DFT results

We ran HSE06 on pyrite-type CdO$_2$ and found that its volume is 12.5 Å³ per atom. We ran HSE06 on orthorhombic Ga$_3$P$_2$Sb in Imm2 and found that its calculated smallest direct gap is 1.482 eV. Experiment gives Ga3P2Sb (alloy, F-43m) a band gap of 1.65 eV (film). We ran r2SCAN on orthorhombic Y$_2$AgGe (yttrium silver germanide) in Amm2 and found that its density of states within about 0.2 eV of the Fermi level is 0.575 states/eV per atom and its mean Fermi velocity is 3.005 10⁵ m/s. We ran r2SCAN on Fe2CoNi5 in P2/m and found that its net magnetic moment is 1.39 μB per atom. When A15 Mo$_3$Si in Pm-3n is calculated with r²SCAN+rVV10, the calculated band gap is 0.00 eV. Experiment gives Mo3Si (Pm-3n) a band gap of 0 eV (a metal, no gap). When CsAu3S2 in P-3m1 is calculated with r2SCAN, the volume is 30.0 Å³ per atom. Measurements on it find a volume of 28.11 Å³/atom (diffraction). We ran LDA on orthorhombic Cu$_2$CdVS$_2$Se$_2$ in Fmm2 and found that its density of states within about 0.2 eV of the Fermi level is 0.384 states/eV per atom, its spin polarisation near the Fermi level is 96.57 % and its largest spin moment on one atom is 1.007 μB. When tetragonal Cs$_2$CaCdP$_2$ (cesium calcium cadmium phosphide) in P-4m2 is calculated with N12 (remark: doubtful), the hole mass (harmonic mean over directions) is 1.004 m_e. We ran r²SCAN+SOC on tetragonal AlHf$_4$N$_4$ (aluminum hafnium nitride) in I4/m (under 16 GPa pressure) and found that its density of states within about 0.2 eV of the Fermi level is 0.378 states/eV per atom. When rhombohedral GaB$_3$As$_4$ in R3m (under 10 GPa pressure) is calculated with r2SCAN, the lowest optical phonon at the zone centre (negative if imaginary) is 66.28 cm⁻¹. When Ba2AuIn3 in Cm (at 4 GPa) is calculated with PBEsol, the density of states within about 0.2 eV of the Fermi level is 0.710 states/eV per atom. We ran r2SCAN on tetragonal In$_3$O$_4$I in P4/mmm (lattice fixed to that of Bi$_3$O$_4$I) and found that its mean distance to the nearest neighbour is 2.389 Å and its mean distance from the In site to its first shell of neighbours is 2.261 Å.